Calculated properties

Crystal	Symmetry	Case	Method	Remark	Volume [Å³ per atom]	expt.
CuZr2	C2/m	-3.6% biaxial strain in the (010) plane	EAM (force field)	doubtful: it relaxed to a cell whose proportions differ from the given one's by over 8%	18.9	unstrained CuZr2 (I4/mmm): volume = 19.33 Å³/atom (diffraction)